Simulation summary

We ran r2SCAN on K2Na2Au in P4/nmm (no spin) and found that its formation energy is -0.11 eV/atom. When sodium trifluoroberyllate in Cc is calculated with r²SCAN+rVV10, the formation energy is -3.30 eV/atom. We ran r²SCAN+rVV10 on BaPbSb in R-3m and found that its formation energy is -0.56 eV/atom. When Zr6RuPb2 in P-62m is calculated with r2SCAN, the formation energy is -0.36 eV/atom. When Hg5O in R-3m is calculated with r²SCAN+rVV10, the formation energy is -0.06 eV/atom. We ran r2SCAN on RhSiP3 in P21 and found that its formation energy is -0.43 eV/atom. When CaCdTl4 in Cmmm is calculated with PBEsol, the formation energy is -0.16 eV/atom. When Cd4AlPS4 in I-4 is calculated with r2SCAN, the formation energy is -0.78 eV/atom. We ran r2SCAN on Li2TlLuO4 in Pmc21 and found that its formation energy is -2.22 eV/atom. We ran r²SCAN+rVV10 on Li2PdPt in I4/mmm and found that its formation energy is -0.41 eV/atom. We ran r²SCAN+rVV10 on NaBeBO3 in P63/m and found that its formation energy is -2.62 eV/atom. When L21 Ni2TiSn is calculated with r2SCAN, the formation energy is -0.43 eV/atom. Experimentally, it has a formation enthalpy of -187 kJ/mol (298 K, direct reaction calorimetry).